Calculated properties

Within rSCAN, defect chalcopyrite ZnGa2Te4 (I-4) is found to have a V/N of 30.6 Å3/atom.
Within revPBE+D3(BJ), Pb substituting for In in InGaAl2P4 (Pm) (1 in 4) is found to have a theoretical widest DOS gap near the Fermi level EF of 0.748 eV and a theoretical electronic gap between occupied and empty levels of 0.000 eV.
A 2D slab of SnPtS4 (P2/m, no. 10) (1 layer) was studied in DFT-LDA, where its electron affinity equals 4.92 eV.
Within DFT-LDA, zirconium oxide (P42/nmc, no. 137) is found to have a V/N of 10.8 Å3/atom. Measurements on it find a volume of 11.16 Å³/atom (diffraction).
Within MACE-MPA-0 (machine-learned potential), the L10 iron palladium(110) surface (3.8 Å film) is found to have a γ_surf of 1.63 J/m².
A 2D slab of BiSb5Se3Te6 (Cm, no. 8) (2 layers) was studied in r²SCAN (remark: doubtful), where its IP equals 5.00 eV.
A 2D slab of antimony(III) sulfide (C2/m, no. 12) (2 layers) was studied in HSE03, where its theoretical lowest direct band-gap energy E_dir equals 1.502 eV. As measured, bulk Sb2S3 (Pnma) has a smallest direct gap of 1.72 eV (single crystal, direct, optical absorption).
Within r2SCAN+rVV10, Si substituting for Sb in hexagonal Ge2Sb2Te5 (P-3m1) (1 in 8) (remark: doubtful) is found to have a substitutional energy of 0.58 eV.
Within GGA-PBEsol, B2Si13Sn15 (P1, no. 1) (far pair) (remark: doubtful: it includes the strain energy of another functional's geometry) is found to have an E_int of the pair (< 0 for attraction) of 0.014 eV.
the orthorhombic AIS(010) surface (8.2 Å film) was studied in PET-MAD-S 1.6+D3(BJ) (machine-learned potential), where its γ_surf equals 0.52 J/m².
Within GGA-PBEsol, substitutional Mo on the Ti site (Mo_{Ti}) in titanium diantimonide (I4/mcm, no. 140) (1 in 8) is found to have a DOS within ~0.4 eV of EF of 0.531 states/eV per atom.
Within HSE, the thallium monoselenide(101) surface (I4/mcm, no. 140) (10.3 Å film) is found to have a theoretical lowest direct band-gap energy E_dir of 1.392 eV. In experiments on bulk TlSe (I4/mcm), the smallest direct gap is 0.99 eV (in the basal plane, polarised optical measurement).
Within r²SCAN, a neutral Hg vacancy (V_{Hg}) (site 2 of 3) in Hg4TiGeSe8 (C2, no. 5) (28-atom cell) is found to have an average outward relaxation of the first-neighbor shell around the defect of -0.303 Å and a greatest distance moved by any host atom of 1.266 Å.
The (001) surface of clinosafflorite (cobalt diarsenide) (10.6 Å film) was studied in GGA-PBEsol, where its mean NN distance equals 2.274 Å, its vertical distance between the film's topmost and bottommost nuclei equals 8.680 Å and its shortest interatomic distance d_min equals 2.233 Å.
A 2D slab of SnGeSSe3 (Pm, no. 6) (1 layer) was studied in PET-MAD-S 1.6+D3(BJ) (machine-learned potential), where its formation enthalpy equals -0.24 eV atom⁻¹.
Within PET-MAD-S 1.6+D3(BJ) (machine-learned potential), a 2D slab of In2SeS (P3m1, no. 156) (2 layers) is found to have an energy of cleavage of 0.31 J/m².
Within GGA-PBE, the HInO2(100) surface (Pmn21, no. 31) (16.7 Å film) is found to have an electron affinity of 4.88 eV.
Within rev-vdW-DF2, a 2D slab of Bi3SbTe6 (Pm, no. 6) (1 layer) (remark: doubtful) is found to have a direction-averaged hole mass mh (harmonic mean) of 0.442 m0.
Within rSCAN, K2AgP (Cmcm, no. 63) (remark: doubtful: it includes the strain energy of another functional's geometry) is found to have a formation enthalpy of -0.42 eV atom⁻¹.
Within GGA-PBEsol, a neutral N interstitial in CrMoCN (P-6m2) (32-atom cell) is found to have a DOS within ~0.4 eV of EF of 0.448 states/eV per atom.
H substituting for N (next to 3 Ti and 3 Zr) in Zr2Ti2CN3 (R-3m) (1 in 12) was studied in r²SCAN, where its substitutional energy equals 2.57 eV.
A neutral Al interstitial in AlAs (Pa-3) (32-atom cell) was studied in GGA-PBEsol, where its theoretical electronic gap between occupied and empty levels equals 0.000 eV.
Substitutional Zn on the Al site (Zn_{Al}) (site 4 of 4) in Al4TeSeS2 (P3m1, no. 156) (25% Zn) was studied in PBEsol+D3, where its theoretical electronic gap between occupied and empty levels equals 0.000 eV.
Sn4Hf3GeN8 (Pm) was studied in DFT-LDA, where its formation enthalpy equals -0.81 eV atom⁻¹.